Computed values

SevenNet-l3i5 (machine-learned potential) gives AgSr₂O₄ (I4/mmm, No. 139) a cell volume per atom of 15 Å³ per atom.

LAK gives SrPbO3 (Imma) a cell volume per atom of 15 Å³ per atom. As measured, SrPbO3 (Pnma) has a volume of 14.54 Å³/atom (diffraction).

r²SCAN gives Nb₃ZrC₄ (R3̄m, No. 166) a cell volume per atom of 12 Å³ per atom.

EAM (force field) predicts that Ni₂Co (P3̄m1, No. 164) has a cell volume per atom of 11 Å³ per atom.

PBEsol predicts that Sn₂Ni₃Sb₂ (C2/m, No. 12) has a cell volume per atom of 18 Å³ per atom.

MACE-MPA-0 (machine-learned potential) predicts that CdNb₃ (Pm3̄n, No. 223) has a cell volume per atom of 19 Å³ per atom.

rev-vdW-DF2 gives ordered Si₃Ge₀.₅Sn₁.₅C (Cm, No. 8) a cell volume per atom of 19 Å³ per atom.

PBE+D3(BJ) gives orthorhombic SiP2 (Pbam) a cell volume per atom of 19 Å³ per atom. Experiment gives SiP2 (Pa-3) a volume of 15.36 Å³/atom (diffraction).